KTb2CuS4 (Cmcm): calculated and measured properties

Volume
- experiment: 22.82 Å³/atom (diffraction)
- calculated, r²SCAN: 22.89 Å³/atom
- calculated, r2SCAN+rVV10: 22.53 Å³/atom